Simulation summary

* CrZn2F6 [P21/c]: r²SCAN+U volume 12.6 Å³/atom
* NpFr2Br6 [Fm-3m]: r²SCAN+rVV10 volume 37.7 Å³/atom
* C10H10ClFN2OS [P-1]: r²SCAN+rVV10 volume 10.2 Å³/atom
* MnTi5Sb2 [I4/mcm]: DFT (r2SCAN) volume 17.7 Å³/atom
* TaPd12In3 [P4/mmm]: DFT (r2SCAN) volume 15.8 Å³/atom
* YbTe2 [P4/nmm]: r²SCAN+rVV10 volume 29.0 Å³/atom
* Nd2NiGa12 [P4/nbm]: DFT (r2SCAN) volume 18.4 Å³/atom
* Pd4La3Ge2 [C2/m]: DFT (r2SCAN) volume 22.9 Å³/atom
* ZnSbBO5 [C2/c]: DFT (r2SCAN) volume 10.2 Å³/atom
* Zn3IrZr4 [Pmmm]: DFT (r2SCAN) volume 18.2 Å³/atom
* PtBi2SrO6 [R3]: DFT (r2SCAN) volume 15.1 Å³/atom
* IrAgFr2F6 [Fm-3m]: DFT (r2SCAN) volume 18.2 Å³/atom
* Li4ZnFeO6 [C2]: r²SCAN+U volume 8.5 Å³/atom
* Mn(BH4)2 [P-4n2]: DFT (r2SCAN) volume 8.3 Å³/atom; vs measured: volume = 8.51 Å³/atom (295 K, diffraction)
* C4H5CdClN2O3 [P21/c]: r²SCAN+rVV10 volume 11.0 Å³/atom; vs measured: volume = 11.52 Å³/atom (293 K, diffraction)
* CsNpGeI6 [C2]: r²SCAN+rVV10 volume 48.5 Å³/atom
* Al3PtCa2 [P63/mmc]: DFT (r2SCAN) volume 19.7 Å³/atom
* KIn3O2F6 [P-3m1]: DFT (r2SCAN) volume 17.9 Å³/atom
* Ba3SbO6 [R-3]: DFT (r2SCAN) volume 17.5 Å³/atom
* C10H16FeN6O2 [Cc]: r²SCAN+rVV10 volume 9.2 Å³/atom
* Cs2KGaH6 [Fm-3m]: DFT (r2SCAN) volume 17.3 Å³/atom
* In6Ni4Sr [I-42m]: DFT (r2SCAN) volume 19.7 Å³/atom
* CaMg11Rh [C2/m]: DFT (r2SCAN) volume 22.5 Å³/atom
* Zn2AgMg [I-4m2]: DFT (r2SCAN) volume 16.1 Å³/atom
* Pd14AgAu [Amm2]: DFT (r2SCAN) volume 15.3 Å³/atom
* C12H16N2O4 [P-1]: r²SCAN+rVV10 volume 8.5 Å³/atom
* SnZnNi4 [C2/m]: DFT (r2SCAN) volume 12.3 Å³/atom
* Zn6Co6Y [Immm]: DFT (r2SCAN) volume 13.5 Å³/atom
* Am2SiO4(CO3) [P-1]: DFT (r2SCAN) volume 12.2 Å³/atom
* FeN4 [C2/m]: DFT (r2SCAN) volume 9.4 Å³/atom
* ZrCa2Na3O6 [C2/m]: DFT (r2SCAN) volume 13.2 Å³/atom
* Mg6InSn2 [Immm]: DFT (r2SCAN) volume 22.9 Å³/atom